Simulation summary

trigonal Sb2NaTe4 [P3m1, trigonal] by OFR2 (remark: doubtful: it includes the strain energy of another functional's geometry) → formation energy per atom -0.11 eV/atom
tetragonal Ti2Co3Al [P4/mmm, tetragonal] by DFT (r2SCAN) → mean atomic volume 12.7 Å3/atom
tetragonal Zr3As [I-4, tetragonal] by PET-OMat-S (machine-learned potential) → mean atomic volume 20.9 Å3/atom
Hg2SnS2Te [I4/mmm], at 1.5 GPa by DFT (r2SCAN) → a 4.232 Å, cell length c 16.37 Å, mass density 8.060 g/cm^3, nearest-neighbor distance averaged over all atoms 2.646 Å, minimum first-shell coordination distance d_min of Sn 2.735 Å, d_max from Sn to its first coordination shell 2.992 Å
EuPtAl2 [R-3m] by MACE-MPA-0 (machine-learned potential) → B0 72 GPa
monoclinic Sc5BiSiSe3S2 [Cm, monoclinic] by TM → DOS within ~0.4 eV of EF 0.352 states/eV per atom
monoclinic Hf2Ir3Ni4 [C2/m, monoclinic], lattice fixed to that of Hf2Co3Ni4 by DFT (PBEsol) → DOS within ~0.2 eV of EF 0.750 states/eV per atom
cubic Ba2CrNbO6 [Fm-3m, cubic], uniaxial strain ε = -1.6% along [111] by PBEsol+SOC (remark: not the ground state) → magnetic moment 0.30 μ_B/atom
trigonal TiSn2S6 [P-31m, trigonal] by DFT (r2SCAN) (remark: doubtful: it includes the strain energy of another functional's geometry) → formation energy per atom -0.78 eV/atom
rhombohedral Ba3Te2O9 [R-3m, rhombohedral] by WC (remark: doubtful: it includes the strain energy of another functional's geometry) → formation energy per atom -2.00 eV/atom
triclinic Zn3PbHg2S6 [P1, triclinic], lattice fixed to that of Zn3CdHg2S6 by DFT (PBEsol) → B0 77 GPa
tetragonal BeCdSnO4 [I-4, tetragonal] by evGW0@r2SCAN → theoretical band gap 3.75 eV
orthorhombic Sr2Mn4SnSi3 [Amm2, orthorhombic] by DFT (PBEsol) → DOS within ~0.2 eV of EF 0.524 states/eV per atom, spin polarisation of the electronic states near the Fermi level -0.98 %, highest spin moment of any atom 2.022 Bohr magnetons
Sc5CuSe6S2 [R3m] by hybrid DFT (HSE06) → theoretical lowest direct bandgap 1.938 eV
CuNbO3 [R-3] by MACE-MPA-0 (machine-learned potential) → mean atomic volume 12.0 Å3/atom; vs experiment: CuNbO3 (C2/m): volume = 13.54 Å³/atom (diffraction)
monoclinic GeH2Br2 [C2/m, monoclinic] by HSE06+BSE → ground-state direct-exciton binding energy 0.505 eV, n(589 nm) with excitonic effects 2.516